Calculated properties

Mg2GaPN4 (Pc) by r2SCAN+rVV10 → magnetic moment 0.00 Bohr magnetons per atom
monoclinic Si3 Tc2 Zn1 (C2) by r2SCAN → volume per atom 12.9 Å^3/atom
monoclinic Bi1 P1 Ta7 (C2/m) by r2SCAN+rVV10 → volume per atom 19.2 Å^3/atom
orthorhombic O5 Sr2 V2 (Pnma) by r2SCAN+U (remark: the magnetic order is undecided) → magnetic moment 0.00 Bohr magnetons per atom
Y2Fe2GaGe2Si (Amm2) by r2SCAN → magnetic moment 0.64 Bohr magnetons per atom
monoclinic As6 Ge2 Nb1 Ta1 (C2/m) by r2SCAN+rVV10 → density 7.10 g cm⁻³, energy above the convex hull of competing phases 67 meV per atom, cohesive energy of the solid 4.48 eV per atom, total DOS at the Fermi energy 0.07 per eV per atom
monoclinic Ca4 Na2 Ni3 O12 Sc1 (C2) by r2SCAN → shear modulus G 69 GPa, Young's modulus 174 GPa
cubic N4 Pa3 (211) surface (I-43d) by r2SCAN → surface energy γ 1.23 J m-2
triclinic Cr1 Ga1 Ge1 S5 (P1) by r2SCAN+rVV10 → calculated E_g 1.23 eV
rhombohedral Ni1 O3 Ti1 (R3c) by r2SCAN+U → highest magnetic moment on any atom 1.67 μ_B, magnetisation μ_0M 0.00 T, energy by which FM order is favored over the best competing order -7 meV per magnetic atom [observed: Ni1 O3 Ti1 (trigonal, R-3): ordered moment = 2.2 μB (for Ni, 4.2 K); Ni1 O3 Ti1 (R-3): saturation moment per atom = 0.446 μB (in a saturating field, 1.5 K, pulsed-field magnetisation)]
rhombohedral B2 O3 (R-3c) by r2SCAN → magnetic moment 0.00 Bohr magnetons per atom
tetragonal Au1 Ba1 K1 Te1 (001) surface (P4/nmm) by r2SCAN → surface energy γ 0.34 J m-2
Hg3AsS4Cl (P63mc) by r2SCAN+rVV10 → shear modulus G 17 GPa, Young's modulus 44 GPa
Zn2V3O8 (P63mc) by HSE06 → calculated E_g 2.38 eV
tetragonal Ni1 Sb1 Si2 (P4/nmm) by r2SCAN+rVV10 → density 5.95 g cm⁻³, energy above the convex hull of competing phases 325 meV per atom, cohesive energy of the solid 4.28 eV per atom, total DOS at the Fermi energy 0.39 per eV per atom
tetragonal Al1 Fe1 Ge2 (P4/nmm) by r2SCAN → density 5.85 g cm⁻³, energy above the convex hull of competing phases 222 meV per atom, cohesive energy of the solid 3.90 eV per atom, total DOS at the Fermi energy 0.28 per eV per atom